Simulation summary

[r2SCAN] corundum-type Mg4Ta2O9: Frohlich mass (hole) = 3.7 m_e, Frohlich mass (electron) = 1.4 m_e
[r2SCAN] As1 O8 V1 Y2 (No. 119): strongest infrared line = 791 cm-1, strongest infrared line's intensity = 3891 km/mol, total infrared intensity = 9888 km/mol, highest polar longitudinal frequency = 953 cm-1
[r2SCAN] Bi1 Ga2 S4 (No. 126): mean on site force constant (Bi) = 92 N/m, mean on site force constant (Ga) = 185 N/m, mean on site force constant (S) = 134 N/m
[r²SCAN+rVV10] antifluorite K2ReCl6 (remark: has imaginary modes; without LO-TO splitting): highest zone-center phonon frequency = 359 cm⁻¹ [experiment: highest zone-centre phonon = 359 cm⁻¹ (cubic, powder, Raman and INS)]
[HSE06+SOC] Al1 Mg1 Y1 (No. 189): undoped conductivity over relaxation time (300 K) = 77 ×10¹⁸ per Ω m s, undoped conductivity over relaxation time (600 K) = 77 ×10¹⁸ per Ω m s, undoped conductivity over relaxation time (900 K) = 80 ×10¹⁸ per Ω m s
[HSE06+SOC] Ba2 O6 Sn1 Zr1 (No. 225), positive charge carriers (holes): Seebeck coefficient at 600 K (doping 1e+18 per cm³) = 806 μV/K, Seebeck coefficient at 600 K (doping 1e+19 per cm³) = 608 μV/K, Seebeck coefficient at 600 K (doping 1e+20 per cm³) = 410 μV/K, Seebeck coefficient at 600 K (doping 1e+21 per cm³) = 213 μV/K
[r²SCAN+U] Co1 Cu1 F6 Ga1 (No. 163), at 300 K: lattice thermal conductivity within one 100 nm grain (a) = 1.8 W/(m K), lattice thermal conductivity within one 100 nm grain (b) = 1.8 W/(m K), lattice thermal conductivity within one 100 nm grain (c) = 0.80 W/(m K)
[r²SCAN+SOC] LiGaSi2O6 (C2/c), electrons: highest power factor over relaxation time (300 K) = 2.8 ×10¹⁰ W/(m K² s), highest power factor over relaxation time (600 K) = 7.8 ×10¹⁰ W/(m K² s), highest power factor over relaxation time (900 K) = 14 ×10¹⁰ W/(m K² s)
[r²SCAN+SOC] Ag1 Nb1 S3 (No. 63), positive charge carriers (holes) (remark: The undoped crystal's own electrons and holes change the coefficient by 10 μV/K or more up to 10¹⁹ per cm³ at 300 K, up to 10²⁰ at 600 K and up to 10²⁰ at 900 K, and the second set's often at heavier doping and lower temperature too. Those values hang on the overlap, and on giving electrons and holes the same relaxation time. r2SCAN can close a real gap. HSE06 gives these bands a gap of 0.29 eV): highest power factor over relaxation time (300 K) = 3.2 ×10¹⁰ W/(m K² s), highest power factor over relaxation time (600 K) = 12 ×10¹⁰ W/(m K² s), highest power factor over relaxation time (900 K) = 24 ×10¹⁰ W/(m K² s)
[r2SCAN] N4 Si1 Ti3 (No. 221): volume = 9.4 Å³ per atom
[r2SCAN] beta-Ge3N4 (P63/m): rms displacement along one axis at 0 K (Ge) = 0.033 Å, rms displacement along one axis at 0 K (N) = 0.053 Å
[HSE06+SOC] altaite (PbTe), negative charge carriers (e⁻): highest power factor over relaxation time (with a coefficient of at least 100 microvolt per K, 300 K) = 4.8 ×10¹⁰ W/(m K² s), highest power factor over relaxation time (with a coefficient of at least 100 microvolt per K, 600 K) = 15 ×10¹⁰ W/(m K² s), highest power factor over relaxation time (with a coefficient of at least 100 microvolt per K, 900 K) = 40 ×10¹⁰ W/(m K² s)
[r²SCAN+SOC] ZnAl2O4 spinel (Fd-3m), holes: Seebeck coefficient at 900 K (doping 1e+18 per cm³) = 843 μV/K, Seebeck coefficient at 900 K (doping 1e+19 per cm³) = 644 μV/K, Seebeck coefficient at 900 K (doping 1e+20 per cm³) = 446 μV/K, Seebeck coefficient at 900 K (doping 1e+21 per cm³) = 249 μV/K
[PBEsol+SOC] Au1 Ge2 Pt1 Sc2 (No. 156): plasma energy = 3.5 eV, root mean square Fermi speed = 0.52 ×10⁶ m/s, coupling weighted logarithmic mean phonon energy = 14 meV, coupling weighted root mean square phonon energy = 18 meV, lambda times mean square phonon energy = 89 meV², phonon energy below which half of lambda lies = 14 meV
[r2SCAN] Bi2InTaO7 (Imma) (remark: has imaginary modes): electronic permittivity = 6.00, refractive index = 2.45, birefringence = 0.065, reflectance below the gap = 0.177, electronic polarisability = 22.6 Å³ per formula unit, highest polar longitudinal frequency = 730 cm-1
[r2SCAN] Sr2SnS4 (Ama2): Frohlich binding (hole) = 101 meV, Frohlich binding (electron) = 52 meV
[r²SCAN+U] NiCoFeO4 (Imma): mean phonon frequency (Ni) = 254 cm-1, mean phonon frequency (Co) = 331 cm-1, mean phonon frequency (Fe) = 269 cm-1, mean phonon frequency (O) = 477 cm-1
[r2SCAN] KNa2BO3 (Pmmn): rms displacement along one axis at 298 K (K) = 0.137 Å, rms displacement along one axis at 298 K (Na) = 0.114 Å, rms displacement along one axis at 298 K (B) = 0.095 Å, rms displacement along one axis at 298 K (O) = 0.119 Å
[r2SCAN] Cu3 Mg2 O6 Sb1 (No. 167): mean phonon frequency (Cu) = 162 cm-1, mean phonon frequency (Mg) = 331 cm-1, mean phonon frequency (Sb) = 241 cm-1, mean phonon frequency (O) = 487 cm-1
[r²SCAN and r²SCAN+rVV10] NaCl-type CaTe: highest polar longitudinal frequency = 224 cm-1
[r²SCAN and r²SCAN+rVV10] Ba1 S4 Y2 (No. 62): electronic permittivity = 5.48, ionic permittivity = 8.36, refractive index = 2.34, birefringence = 0.060, reflectance below the gap = 0.161, electronic polarisability = 25.5 Å³ per formula unit
[HSE06+SOC] Cd2Sn2SbP3 (C2): undoped Seebeck coefficient with scattering by density of states (600 K) = -659 μV/K, undoped Seebeck coefficient with scattering by density of states (900 K) = -430 μV/K
[r2SCAN] Ca1 Mn1 S3 Sr1 (No. 63) (remark: without LO-TO splitting): highest zone-center phonon frequency = 330 cm⁻¹
[r²SCAN+SOC] YbMg2Sb2 (P-3m1) (remark: The undoped crystal's own electrons and holes change the coefficient by 10 μV/K or more up to 10²¹ per cm³ at 300 K, up to 10²¹ at 600 K and up to 10²¹ at 900 K, and the second set's often at heavier doping and lower temperature too. Those values, of which some even have their sign reversed, hang on the overlap, and on giving electrons and holes the same relaxation time. r2SCAN can close a real gap. HSE06 gives these bands a gap of 0.65 eV; The holes are so heavy that they may hop rather than move in bands, which the calculation assumes): undoped carriers of each sign (300 K) = 3.8e+20 per cm³, undoped carriers of each sign (600 K) = 7.7e+20 per cm³, undoped carriers of each sign (900 K) = 1.2e+21 per cm³